Computed values

TiVN2 (space group Pmm2) was studied in r²SCAN, where its maximum first-shell bond length around vanadium equals 2.099 angstrom.

Within PBE+D3(BJ), HfTaSSe3 (space group P3m1, no. 156) is found to have a crystal density of 7.938 g/cm³, a nearest-neighbor distance averaged over all atoms of 2.599 angstrom, an a of 3.551 angstrom, a lattice constant c of 24.07 angstrom and an average of the 6 shortest interatomic distances from the Ta site of 2.613 angstrom.

Within r2SCAN+D3(BJ), MgSn5O6 (space group Cm, no. 8) (at p = 6 GPa) is found to have a maximum first-shell bond length around oxygen of 2.203 angstrom and a relative volume variation of -10.89 %.

ScGaAl2O6 (space group R3, no. 146) was studied in GGA-PBE, where its a equals 5.001 angstrom, its lattice constant c equals 13.67 angstrom, its crystal density equals 4.451 g/cm³, its nearest-neighbor distance averaged over all atoms equals 1.917 angstrom, its d_min(Ga–first shell) equals 1.945 angstrom and its maximum first-shell bond length around gallium equals 2.175 angstrom.

Within HSEsol, SnSi2O6 (space group C2, no. 5) is found to have a theoretical direct band gap of 5.214 eV.

ordered KCl0.2Br0.8 (space group I4/mmm, no. 139) was studied in PBEsol+D3, where its CBM effective mass equals 0.39 m_0.

rutile TiO2 (space group P42/mnm) was studied in HSE, where its theoretical direct band gap equals 3.383 eV. In experiments on it, the smallest direct gap is 3.2 eV (rutile).

Within HSE, KCdCO3F (space group P-6m2, no. 187) is found to have a theoretical direct band gap of 3.555 eV. Measurements on it find an optical gap of 5.11 eV (powder, diffuse reflectance).

ZrPt3Se8 (space group P2/m) (+1.6% biaxial strain in the (001) plane) was studied in PBE+D3(BJ), where its D(E) averaged from about 0.4 eV below to about 0.4 eV above EF equals 0.276 states/eV per atom, its energy difference ΔE with respect to the unstrained lattice equals 4.439 meV/atom and its average of the two in-plane principal stresses (tension taken as positive) equals 2.020 GPa.

Within GGA-PBEsol, HfSiO4 (space group Cmmm, no. 65) is found to have a lowest zone-center optical phonon frequency (negative if imaginary) of 141.8 cm^-1, an average high-frequency dielectric constant of 4.319 and a n_avg (long-wavelength limit, mean over directions) of 2.078. When HfSiO4 (phase not stated) is measured, the electronic permittivity is 3.8.

Within WC, MgSiSb2 (space group R-3m) is found to have a D(E) averaged from about 0.2 eV below to about 0.2 eV above EF of 0.552 states/eV per atom and a mean Fermi velocity ⟨vF⟩ of 6.947 10⁵ m/s.

Zr3InN4 (space group Pm-3m, no. 221) was studied in SevenNet-l3i5 (machine-learned potential), where its vL (polycrystal) equals 7.089 km s⁻¹, its polycrystalline transverse sound velocity equals 3.628 km s⁻¹ and its Debye temperature from elastic constants equals 520.5 K.

Within GGA-PBEsol, Li4Sb3Br3 (space group Cm, no. 8) is found to have a volume of 27.8 Å³/atom.

Cd3Se2Te (space group Immm, no. 71) was studied in GGA-PBEsol, where its enthalpy of formation equals -0.38 eV atom⁻¹.

ZnGeN2 (space group R3m, no. 160) was studied in DFT-LDA, where its volume equals 11.2 Å³/atom. In the lab, ZnGeN2 (Pna21) shows a volume of 11.40 Å³/atom (diffraction).

Within LAK, HfMoN2 (space group P-6m2, no. 187) is found to have a volume of 11.2 Å³/atom.